Calculated properties

Q: What does WC give for tetragonal Al2GaP2As (I4mm, no. 107)?
A: The density of states within about 0.2 eV of the Fermi level is 0.422 states/eV per atom.

Q: What does PET-OMat-S (machine-learned potential) give for hexagonal ZrPtSi (P6_3mc, no. 186)?
A: The volume is 17.3 Å³ per atom.
Experiment gives ZrPtSi (Pnma) a volume of 16.17 Å³/atom (295 K, diffraction).

Q: What does MS1 give for tetragonal La2Ir4Si4ON (P4/mmm, no. 123)?
A: The density of states within about 0.4 eV of the Fermi level is 0.324 states/eV per atom.

Q: What does DFT (LDA) give for trigonal germanium monophosphide (P-3m1, no. 164)?
A: The volume is 18.8 Å³ per atom.
Measurements on GeP (C2/m) find a volume of 20.75 Å³/atom (90 K, diffraction).

Q: What does TM give for Ge9C7 (P3m1) (remark: doubtful: it includes the strain energy of another functional's geometry)?
A: The energy of formation is 0.68 eV per atom.

Task: estimate the HSE06+D3 result for AsNS2Cl6 (Immm) (on the lattice of SbNS2Cl6).
Answer: theoretical band gap 2.44 eV

Task: estimate the DFT (LDA) result for orthorhombic yttrium orthotantalate (Cmc2_1, no. 36) (on the lattice of BiTaO4).
Answer: theoretical smallest direct gap 3.680 eV
Experiment gives unstrained YTaO4 (C2/c) an optical gap of 5.0 eV (single crystal, absorption edge from Tauc plots of polarized transmittance).

Task: estimate the HISS result for ZrNbMo2Cr4C4 (I4mm) (at 7.5 GPa).
Answer: theoretical band gap 0.00 eV

Task: estimate the vdW-DF2 result for cubic TiMoCo6 (Fm-3m, no. 225).
Answer: density of states within about 0.2 eV of the Fermi level 1.073 states/eV per atom, shear modulus (Hill average) 115.7 GPa, Young's modulus (Hill average) 291.8 GPa, elastic constant C11 314.9 GPa, elastic constant C12 148.2 GPa and elastic constant C44 144.1 GPa

Task: estimate the hybrid DFT (HSE06) result for tetragonal YLu2As3 (I4/mmm, no. 139).
Answer: density of states within about 0.2 eV of the Fermi level 0.056 states/eV per atom

Task: estimate the DFT-PBEsol result for monoclinic Li2YScSe4 (P2/m, no. 10).
Answer: theoretical smallest direct gap 1.179 eV

Q: What does DFT-PBEsol give for cubic PdIn2 (Fm-3m, no. 225) (remark: without LO-TO splitting)?
A: The top optical phonon is 154 cm⁻¹.